GGA-PBEsol run on zinc-blende GaP (F-43m), +1% biaxial strain in the (110) plane finished: volume = 20.4 Å3/atom [measured: unstrained GaP (F-43m): volume 20.24 Å³/atom (diffraction)]
r2SCAN meta-GGA run on Cd5Se4Te (I-4m2) finished: volume = 30.1 Å3/atom